Computed values

Calculations on wurtzite InP in #186 with r2SCAN+rVV10 (remark: without LO-TO splitting) yield a highest-frequency Γ mode without LO–TO splitting of 337 cm⁻¹. In experiments on InP (zincblende, F-43m), the highest zone-centre phonon is 308.2 cm⁻¹ (4.2 K, quoted from earlier work).
With r²SCAN, we obtain for tetragonal Cu2SrF11 in #140 (remark: has imaginary modes; without LO-TO splitting) a highest-frequency Γ mode without LO–TO splitting of 686 cm⁻¹.
With r2SCAN+rVV10, we obtain for cubic BiAuBa2 in #225 (remark: without LO-TO splitting) a highest-frequency Γ mode without LO–TO splitting of 86 cm⁻¹.
With r2SCAN+rVV10, we obtain for rhombohedral SnGeO3 in #148 (remark: without LO-TO splitting) a highest-frequency Γ mode without LO–TO splitting of 730 cm⁻¹.
Calculations on grumiplucite (HgBi2S4) in #12 with r2SCAN+rVV10 (remark: without LO-TO splitting) yield a highest-frequency Γ mode without LO–TO splitting of 349 cm⁻¹.
Calculations on Ba4WN4Cl2 in P21/m with r2SCAN+rVV10 (remark: without LO-TO splitting) yield a highest-frequency Γ mode without LO–TO splitting of 912 cm⁻¹.
Calculations on CuAu-ordered AlGaAs2 with r²SCAN (remark: without LO-TO splitting) yield a highest-frequency Γ mode without LO–TO splitting of 374 cm⁻¹.
With r²SCAN, we obtain for C14 Laves phase Cd2Yb (remark: without LO-TO splitting) a highest-frequency Γ mode without LO–TO splitting of 176 cm⁻¹.